Simulation summary

potassium silver antimonide (K<sub>2</sub>AgSb) (Cmcm, orthorhombic) by HSE06 hybrid DFT → volume per atom 35 Å³ per atom [experimental value: K2AgSb (C2221): volume = 33.97 Å³/atom (diffraction)]
In2GaP3 (I-4m2), at 4 GPa by DFT (PBEsol) → volume per atom 22 Å³ per atom
BaCaH2O2At2 (Cm) by BEEF-vdW → volume per atom 27 Å³ per atom
KRb3Pd2H4 (Amm2, #38), -0.8% uniaxial strain along [010] by MACE-MPA-0 (machine-learned potential) → volume per atom 23 Å³ per atom